Calculated properties

Within DFT-PBE, TaMnO$_{4}$ in #13 is found to have a density of 7.43 g/cm^3, a decomposition energy ΔE$_{d}$ (compound minus competing phases) of 26 meV/atom and an atomisation energy per atom of 6.40 eV/atom. Within DFT-r2SCAN, LuPO$_{4}$ (lutetium(III) phosphate) in #125 is found to have a G of 94 GPa and a modulus of elasticity in tension of 240 GPa. In experiments on LuPO4 (I41/amd), the shear modulus is 73.3 GPa (Hill average of elastic constants measured by Brillouin scattering) and the Young's modulus is 192.1 GPa (Hill average of elastic constants measured by Brillouin scattering). Within DFT-r2SCAN, CrMnRbSe$_{2}$ in #66 is found to have a density of 4.66 g/cm^3, a decomposition energy ΔE$_{d}$ (compound minus competing phases) of 32 meV/atom and an atomisation energy per atom of 3.49 eV/atom. Cr$_{3}$Ni$_{2}$Li$_{3}$S$_{8}$ in #164 was studied in r²SCAN+rVV10, where its ΔE$_{f}$ equals -1.06 eV/atom.